Computed values

Pb4SnS2Se3 (R-3m) | DFT-PBE | formation energy: -0.5 eV/atom
orthorhombic AlSc2N3 (Immm) | DFT-PBE (remark: doubtful: it includes the strain energy of another functional's geometry) | formation energy: -1.6 eV/atom
rhombohedral Cu3Co (R-3m) | MACE-MPA-0 (machine-learned potential) | formation energy: 0.1 eV/atom
2H-WS2 | PET-OMAD-S (machine-learned potential) (remark: doubtful: it includes the strain energy of another functional's geometry) | formation energy: -0.9 eV/atom [experimental value: formation enthalpy = -259.4 kJ/mol, or -0.8962 eV/atom (thermochemical tables)]
NbV3 (Fm-3m) | PET-OMAD-S (machine-learned potential) | formation energy: 0.0 eV/atom
orthorhombic Sn2SiGeO8 (Immm) | DFT-PBE (remark: doubtful: it includes the strain energy of another functional's geometry) | formation energy: -1.8 eV/atom
Sn2Ge2Te3Se (Cm) | PET-OMat-S (machine-learned potential) | formation energy: -0.2 eV/atom
tetragonal GaTe (I4/mcm) | DFT-PBE | formation energy: -0.2 eV/atom [experimental value: GaTe (C2/m): formation enthalpy = -78.8 kJ/mol, or -0.40835 eV/atom (298 K, calorimetry)]